At the LDA level, Se in P3_121 shows a calculated band-gap energy of 0.20 eV. Measurements on it find a band gap of 1.74 eV (hexagonal, 300 K, direct).
At the CHGNet 0.3.0 (machine-learned potential) level, CdHgTe3Zn in Imm2 (-3% biaxial strain in the (001) plane) shows an average volume per atom of 33.8 Å3/atom.
According to PBE+D3, Al4B3P7 in Cm (+1% biaxial strain in the (001) plane, other dimensions held) has a hole conductivity effective mass (directional harmonic mean) of 0.342 mₑ.
At the MS2 level, zinc-blende BeSe in F-43m (+1% uniaxial strain along [110]) shows an average volume per atom of 17.1 Å3/atom.
According to MACE-MPA-0 (machine-learned potential), IrPt3Si4 in I4mm has a wavenumber of the lowest-lying optical phonon at the Brillouin zone centre (negative if imaginary) of 67.09 cm^-1.
According to RPBE, FRb in P6_3/mmc has a calculated band-gap energy of 4.79 eV. In the lab, FRb (phase not stated) shows a band gap of 10.3 eV (single crystal, direct).
At the PBEsol level, GaInLaPd in Cmmm shows a crystallographic density Dx of 7.918 g cm⁻³, a mean nearest-neighbour (NN) spacing of 2.736 Å, a lattice parameter a of 4.342 Å, a lattice constant b of 18.91 Å, a lattice constant c of 4.392 Å and a ⟨dNN⟩ (Pd site, 6-fold coordination) of 2.768 Å.
According to PBEsol, ordered Ga0.2Al0.8Sb in R3m has a vt (polycrystal) of 2.560 km/s and a θD from elastic constants of 275.8 K.
At the r²SCAN+D3(BJ) level, ordered MoS0.5Se1.5 in P2/m (+1.5% shear strain between [010] and [001]) shows a mean nearest-neighbour (NN) spacing of 2.462 Å, a minimum first-shell coordination distance d_min of Se of 2.518 Å and a maximum distance from Se to its first-shell neighbors of 2.534 Å.
At the PBE level, TiW4 in C2/m (-0.75% uniaxial strain along [010]) shows a maximum distance from Ti to its first-shell neighbors of 2.783 Å and a mean transverse strain ε_trans of 0.243 %.
According to PBEsol, CuInTe2 in I-42d (remark: doubtful: the gap is so narrow that the bands may be crossed or inverted) has a calculated band-gap energy of 0.04 eV. When it is measured, the band gap is 0.97 eV (single crystal, 293 K, absorption edge from transmission and reflection).
According to GFN1-xTB (tight binding), wurtzite InN (+0.8% uniaxial strain along [0001]) has an E(ε) − E(0) of 0.339 meV per atom and a uniaxial stress (tension positive) of 0.785 GPa.